| crystal | symmetry | method | ΔH_f [eV/atom] | measured |
|---|---|---|---|---|
| hexagonal palladium silicide | #189 | DFT-r2SCAN | -0.67 | formation enthalpy = -240.2 kJ/mol |
| B2 RhGa | - | vdW-DF-cx | -0.68 | formation enthalpy = -146 kJ/mol (give or take 0.024, by direct synthesis calorimetry) |